Computed values

Crystal	Space group	System	experiment	Functional	Result
Sn2PtSe6	P-31m	-	-	HSE06	calculated direct gap E<sub>g</sub>,dir 1.732 eV
double perovskite Sr<sub>2</sub>AlTaO<sub>6</sub>	Fm-3m	-	-	rSCAN	calculated direct gap E<sub>g</sub>,dir 4.171 eV
GaAlBP<sub>3</sub>	P3m1	(0001)-plane biaxial strain: +1.5%, cell clamped out of plane	-	GW (G0W0@HSE06)	calculated direct gap E<sub>g</sub>,dir 2.099 eV
Cs3TaSe2Po2	Fmm2	-	-	HISS	calculated direct gap E<sub>g</sub>,dir 2.570 eV
ordered Cd<sub>0.75</sub>Zn<sub>0.25</sub>Se	R3m	-	-	HSE12s	calculated direct gap E<sub>g</sub>,dir 1.665 eV
Na2CuPS4	I-4	on the lattice of Ag2CuPS4	-	DD-RSH-CAM	calculated direct gap E<sub>g</sub>,dir 4.620 eV
NaCdPO4	I-4	-	-	DSH	calculated direct gap E<sub>g</sub>,dir 8.185 eV
ordered SrS<sub>0.5</sub>Se<sub>0.5</sub>	P4/mmm	-	-	RS-DDH	calculated direct gap E<sub>g</sub>,dir 3.636 eV
zinc-blende InSb	F-43m	at 1 GPa	InSb (F-43m) at ambient pressure: band gap = 0.16 eV	B1WC	calculated direct gap E<sub>g</sub>,dir 0.460 eV
magnesium cadmium zinc selenide Mg<sub>2</sub>CdZnSe<sub>4</sub>	Amm2	-	-	HSE06	calculated direct gap E<sub>g</sub>,dir 2.562 eV
Ga2AlPAs2	I-4m2	at 2 GPa	-	SCAN+rVV10	calculated direct gap E<sub>g</sub>,dir 1.723 eV
beryllium zinc sulfide BeZn<sub>4</sub>S<sub>5</sub>	I-4m2	biaxially strained by -1.2% in the (001) plane	-	HISS	calculated direct gap E<sub>g</sub>,dir 4.339 eV; energy difference ΔE with respect to the unstrained lattice 1.924 meV atom⁻¹; mean in-plane normal stress in the tension-positive convention -1.409 GPa
In<sub>2</sub>Ga<sub>2</sub>S<sub>3</sub>Te	P3m1	-	-	r2SCAN+D3(BJ)	calculated direct gap E<sub>g</sub>,dir 0.756 eV
MgHg<sub>3</sub>Se<sub>2</sub>Te<sub>2</sub>	Cmm2	-	-	revPBE0	calculated direct gap E<sub>g</sub>,dir 1.355 eV
PdGeF<sub>6</sub>	R-3m	-	-	HSE06	calculated direct gap E<sub>g</sub>,dir 2.974 eV
hafnium zirconium carbide HfZr<sub>2</sub>C<sub>3</sub>	P3m1	biaxially strained by +1.6% in the (0001) plane	-	RS-DDH	calculated direct gap E<sub>g</sub>,dir 0.740 eV
Mg3ZnO4	C2/m	at 3 GPa	-	LAK	calculated direct gap E<sub>g</sub>,dir 4.937 eV
monoclinic MgWO<sub>4</sub>	-	+2.25% shear, axes [100] and [010]	unstrained MgWO4 (wolframite, monoclinic, P2/c): band gap = 4.06 eV	HSE06	calculated direct gap E<sub>g</sub>,dir 4.952 eV
ordered In<sub>0.6</sub>Al<sub>0.4</sub>P	Imm2	-	In0.6Al0.4P (alloy, P63mc): band gap = 2.23 eV (nanostructure, 300 K, photoluminescence)	PBEsol+D3(BJ)	calculated direct gap E<sub>g</sub>,dir 1.343 eV
barium aluminum tantalum oxide Ba<sub>2</sub>AlTaO<sub>6</sub>	Fm-3m	-	-	LC-ωPBE	calculated direct gap E<sub>g</sub>,dir 10.71 eV
sodium lithium calcium phosphide Na<sub>2</sub>Li<sub>2</sub>CaP<sub>2</sub>	R-3m	at the lattice parameters of Na<sub>2</sub>Li<sub>2</sub>SrP<sub>2</sub>	-	LDA	calculated direct gap E<sub>g</sub>,dir 0.933 eV
cubic Hf<sub>3</sub>N<sub>4</sub>	-	uniaxially strained by +3% along [110], zero transverse strain	unstrained Hf3N4 (cubic Th3P4 type, I-43d): band gap = 1.8 eV (nearly direct; spectroscopy combined with theory, soft X-ray spectroscopy)	HSE06	calculated direct gap E<sub>g</sub>,dir 1.962 eV
PdSeO<sub>4</sub>	C2/c	-	-	HSE06	calculated direct gap E<sub>g</sub>,dir 3.463 eV
Cu<sub>2</sub>ZnSiSe<sub>2</sub>Te<sub>2</sub>	Fmm2	-	-	HISS	calculated direct gap E<sub>g</sub>,dir 1.421 eV
Cs2PdH4	I4/mmm	-	-	HSE06	calculated direct gap E<sub>g</sub>,dir 3.804 eV
HfGeO<sub>4</sub>	I4<sub>1</sub>/amd	-	-	r2SCANh	calculated direct gap E<sub>g</sub>,dir 5.923 eV
Pb<sub>4</sub>Cd<sub>2</sub>S<sub>3</sub>Se<sub>3</sub>	C2/m	-	-	r2SCAN+rVV10	calculated direct gap E<sub>g</sub>,dir 1.131 eV
KBr2	C2/m	+4.5% biaxial strain in the (100) plane, other dimensions held	-	AM05	calculated direct gap E<sub>g</sub>,dir 2.058 eV
Ba<sub>4</sub>SbICl<sub>4</sub>	Cm	-	-	rev-vdW-DF2	calculated direct gap E<sub>g</sub>,dir 1.555 eV
Al<sub>3</sub>As<sub>2</sub>Sb	I-4m2	external pressure of 4 GPa	-	HSEsol	calculated direct gap E<sub>g</sub>,dir 1.870 eV
Cd<sub>7</sub>Se<sub>3</sub>Te<sub>4</sub>	R3m	at the lattice parameters of Hg<sub>7</sub>Se<sub>3</sub>Te<sub>4</sub>	-	HSE06	calculated direct gap E<sub>g</sub>,dir 0.993 eV
yttrium selenide Y<sub>2</sub>Se<sub>3</sub>	P2<sub>1</sub>/m	-	-	HISS	calculated direct gap E<sub>g</sub>,dir 2.368 eV